Calculated properties

When CdSeTe$_2$Zn$_2$ (P2, #3) (+1.2% uniaxial deformation along [010]) is calculated with PET-OMAD-S (machine-learned potential) (remark: without LO-TO splitting), the highest-frequency Γ mode without LO–TO splitting is 202 cm⁻¹. We ran DFT-HSE06 on zinc-blende AlSb (ε$_{biax}$ = -3.6% in the (001) plane, all other strains zero) (remark: without LO-TO splitting) and found that its highest-frequency Γ mode without LO–TO splitting is 350 cm⁻¹. Experiment gives unstrained AlSb (F-43m) a highest zone-centre phonon of 319 cm⁻¹ (infrared reststrahlen reflectivity). When LaLiTe$_2$ (R$\bar{3}$m, #166) is calculated with DFT-PBEsol (remark: without LO-TO splitting), the highest-frequency Γ mode without LO–TO splitting is 202 cm⁻¹. When Cu$_5$Mg (Cmmm, #65) (constrained to the MgNi$_5$ lattice) is calculated with DFT-r2SCAN, the electronic density of states near the Fermi level (within about 0.2 eV) is 0.283 states/eV per atom. When Au2CdZn3AlGaS8 (P1) is calculated with DFT-PBEsol, the speed of sound (shear waves, polycrystal) is 2.175 km/s and the elastic Debye temperature θ$_D$ is 265.8 K. When CaPbC4N4S4 (C2) is calculated with DFT-PBEsol, the effective mass of electrons is 0.87 m0. We ran DFT-r2SCAN on BiRbSTe (R3m, #160) and found that its volume per atom is 33.7 Å³ per atom. When Mg4IrNiIn2 (P-6m2) is calculated with optB88-vdW (remark: doubtful: it includes the strain energy of another functional's geometry), the formation energy is -0.26 eV/atom.